compound & space group & functional & remark & calculated electronic band gap [eV] & experimental value \\
\hline
Ba$_{2}$ClF$_{7}$Zn$_{2}$ & No. 11 & TASK & - & 6.87 & - \\
palladous bromide & No. 58 & hybrid DFT (HSE06) & - & 2.03 & - \\
Rb2ZrAs2 & Ibam & r2SCAN+rVV10 & - & 0.92 & - \\
Ga$_{2}$GeN$_{4}$Zn & No. 82 & hybrid DFT (HSE06) & - & 2.87 & Ga2GeN4Zn (alloy, P63mc): band gap = 3.02 eV \\
CsBaCrN3 & Cmce & hybrid DFT (HSE06) & - & 1.63 & - \\
lutetium scandium oxide & No. 148 & HSE06+D3 & - & 6.41 & - \\
Cd$_{5}$Cs$_{4}$Cu$_{2}$S$_{8}$ & No. 5 & hybrid DFT (HSE06) & - & 3.11 & - \\
O$_{12}$Tl$_{6}$U & No. 148 & hybrid DFT (HSE06) & - & 1.42 & - \\
ScSe$_{2}$Te$_{2}$Y & No. 14 & DFT (r2SCAN) & - & 0.63 & - \\
AlNbO$_{6}$Ti & No. 102 & DFT (r2SCAN) & - & 2.36 & - \\
AlGaTe$_{5}$ & No. 82 & hybrid DFT (HSE06) & - & 1.76 & - \\
BeGe$_{4}$O$_{9}$ & No. 11 & hybrid DFT (HSE06) & - & 4.41 & - \\
FeCoBe2 & I4/mmm & DFT (r2SCAN) & - & 0.00 & - \\
AlAsCa$_{2}$Si & No. 194 & hybrid DFT (HSE06) & - & 0.26 & - \\
Ca$_{2}$Ge$_{2}$N$_{6}$Sr$_{3}$ & No. 12 & hybrid DFT (HSE06) & - & 3.11 & - \\
Cl$_{4}$O$_{2}$Tm$_{2}$Zn & No. 164 & hybrid DFT (HSE06) & 4f levels left out & 5.89 & - \\